Calculated properties

Q: What does DFT-PBE give for the (111) facet of Ir (11.2 Å thick)?
A: The work function is 5.53 eV.
When the (111) surface of Ir (Fm-3m) is measured, the work function is 5.76 eV (fcc, (111) face, listed as experimental).

Q: What does DFT-PBE give for the (112̄0) facet of Al₇Cu [R3̄m] (5.7 Å thick)?
A: The work function is 4.20 eV.

Q: What does DFT-PBE give for a freestanding sheet of MoReS₄ [Cm] (1-layer-thick film)?
A: The work function is 4.52 eV.

Task: estimate the DFT-PBEsol result for the (101̄0) facet of NZr [P6₃/mmc] (11.0 Å thick).
Answer: work function 4.01 eV
Measurements on NZr (Fm-3m) find a work function of 3.9 eV.

Task: estimate the DFT-PBE result for the (100) surface of RuNiSi2 [P21] (9.1 Å film).
Answer: work function 4.47 eV

Task: estimate the PBEsol+D3(BJ) result for a neutral In vacancy (site 2 of 2) in a sheet of BiIn₂SbTe₆ (20 atoms per supercell) (remark: doubtful).
Answer: work function 4.60 eV

Task: estimate the DFT (LDA) result for a freestanding sheet of LuNbS₆ [Pm] (2-layer stack) (remark: doubtful).
Answer: work function 6.04 eV

Task: estimate the PBEsol+D3 result for a freestanding sheet of GaSeTeTl [R3m] (3-layer stack) (remark: doubtful).
Answer: work function 3.93 eV

Q: What does DFT (LDA) give for a freestanding sheet of 1T-CrTe₂ (4-layer stack)?
A: The work function is 5.27 eV.

Task: estimate the DFT (LDA) result for the (110) facet of NiPtSi [F4̄3m] (3.9 Å thick).
Answer: work function 5.32 eV

Q: What does DFT-PBE give for the (0001) surface of Nb3Te4 [P63/m] (3.6 Å film)?
A: The work function is 4.32 eV.

Q: What does DFT-PBEsol give for a (100) slab of BiIn (t ≈ 12 Å, outermost Bi atoms replaced with P)?
A: The work function is 4.29 eV.

Task: estimate the DFT-PBE result for the (001) surface of Cu2As [P4/nmm] (11.9 Å film).
Answer: work function 4.85 eV

Task: estimate the RPBE result for the (100) facet of D022 Al₃Ta (3.8 Å thick).
Answer: work function 3.91 eV
In experiments on Al3Ta (phase not stated), the work function is 3 eV (1500 K, approximate).

Task: estimate the r2SCAN+D3(BJ) result for the (111) facet of Th₃Y [Pm3̄m] (5.7 Å thick).
Answer: work function 3.56 eV

Task: estimate the DFT (LDA) result for a sheet of YCl [R-3m] (3 layers).
Answer: work function 4.90 eV